We ran HSE06+D3(BJ) on the (11-20) surface of delafossite CuInO2 (R-3m) (8.4 Å film) and found that its ionization potential (IP) is 5.20 eV.

When a Bi substitutional on Se in CaY₂Te₂Se₂ (No. 10) (1 in 8) is calculated with MACE-MPA-0 (machine-learned potential), the energy of substitution is 2.97 eV.

We ran r²SCAN on Ca₂SnGe₂ (calcium tin germanide) (No. 127) and found that its density of states N(E) averaged over approximately EF ± 0.4 eV is 0.379 states/eV per atom.

When a Bi substitutional on Sb (5-fold site) in SrCu₂Sb₂ (strontium copper antimonide) (No. 129) (25% Bi) is calculated with r²SCAN, the density of states N(E) averaged over approximately EF ± 0.4 eV is 0.291 states/eV per atom.

Experiment gives LaOI (P4/nmm) a volume of 26.12 Å³/atom (diffraction). When lanthanum oxyiodide (No. 129) is calculated with PBE+D3(BJ), the volume is 25.7 Å3/atom.

When Ca2Sn2SiGeO10 (C2) is calculated with SevenNet-0 (machine-learned potential), the highest zone-center phonon frequency of the computed cell is 866.3 1/cm and the mixing energy relative to CaSnSiO₅ and CaSnGeO₅ in the C2/c structure is 2.562 meV/atom.

We ran vdW-DF-cx on the (010) surface of WMoGeSi3 (Amm2) (6.8 Å film) and found that its WF is 4.44 eV.

When a neutral Ge monovacancy (site 8 of 8) in ordered Sn₀.₁₂₅Si₀.₃₇₅Ge₀.₅ (No. 8) (48-atom cell) is calculated with HSE06, the computed HOMO-LUMO energy gap ΔEHL is 0.000 eV, the total spin moment per cell is 0.001 Bohr magnetons and the largest on-site spin moment is 0.000 Bohr magnetons.

We ran MACE-MPA-0+D3(BJ) (machine-learned potential) on a Bi substitutional on Si (site 2 of 3) in ordered Sn₀.₄Si₀.₆C (No. 160) (1 in 9) and found that its energy of substitution is 3.25 eV.

We ran HSE06+D3(BJ) on the (112̄0) facet of BaAgAs (barium silver arsenide) (No. 194) (4.6 Å film) and found that its ionization potential (IP) is 3.71 eV.

We ran MACE-MPA-0 (machine-learned potential) on a neutral Zr monovacancy in ZrCuSiAs (No. 129) (32-atom cell, from the pure elements) and found that its defect formation enthalpy ΔHf is 3.94 eV.

We ran PBE on a Ga substitutional on In (4-fold site) in In₂CS (No. 160) (1 in 26) and found that its computed HOMO-LUMO energy gap ΔEHL is 0.000 eV and its computed max. energy gap near EF is 0.394 eV.

We ran PBEsol on a neutral Sc-on-Al antisite (site 1 of 2) in ordered Sc₀.₆₂₅Al₀.₃₇₅N (No. 35) (32-atom cell) and found that its mean outward relaxation of the nearest neighbours around the defect is 0.068 angstrom and its greatest distance moved by any host atom is 0.077 angstrom.

When W₂MoSiGe₅ (No. 5) is calculated with LDA, the mixing energy relative to W₂MoSi₆ and W₂MoGe₆ in the C222 structure is 15.99 meV/atom.

We ran r²SCAN on N substituting for O in alpha-Al2O3 (R-3c) (1 in 24) (remark: doubtful: it includes the strain energy of another functional's geometry) and found that its energy of substitution is 5.62 eV.

When a neutral Ge-on-C antisite (site 1 of 5) in Si₆C₅Ge (No. 1) (24-atom cell) is calculated with PBE+D3(BJ), the density of states N(E) averaged over approximately EF ± 0.4 eV is 0.118 states/eV per atom.

When a neutral O vacancy in Ba2TiSnO6 (Fm-3m) (30-atom cell, from the pure elements) is calculated with LDA, the defect formation enthalpy ΔHf is 4.40 eV.

When K₄AgAuBiSb (No. 8) is calculated with PBE, the mixing energy relative to K₄AgAuSb₂ and K₄AgAuBi₂ in the C2/m structure is 0.863 meV/atom.

When a Zn substitutional on Ga (site 2 of 3) in Ga₅InN₆ (gallium indium nitride) (No. 146) (20% Zn) is calculated with r²SCAN (remark: doubtful), the total spin moment per cell is 0.136 Bohr magnetons and the largest on-site spin moment is 0.031 Bohr magnetons.

When the (112̄0) facet of CrNbC₂ (chromium niobium carbide) (No. 187) (7.3 Å film) is calculated with r²SCAN (remark: doubtful), the WF is 3.86 eV.

We ran r²SCAN on NiAs-type SnCu (No. 194) and found that its density of states N(E) averaged over approximately EF ± 0.4 eV is 0.281 states/eV per atom.

We ran PET-OMAD-S (machine-learned potential) on a neutral Zr-on-vanadium antisite in cubic Laves phase ZrV₂ (24-atom cell, V-rich) and found that its defect formation enthalpy ΔHf is 0.34 eV.

When the (112̄0) facet of ordered Ga₀.₅Al₀.₅P₀.₅As₀.₅ (No. 156) (5.9 Å film) is calculated with r²SCAN, the conduction band minimum below the vacuum level is 4.42 eV.

We ran LDA on the (1 0 0) facet of ordered NiGe₀.₅Si₀.₅ (No. 31) (5.1 Å film) and found that its density of states N(E) averaged over approximately EF ± 0.2 eV is 0.437 states/eV per atom.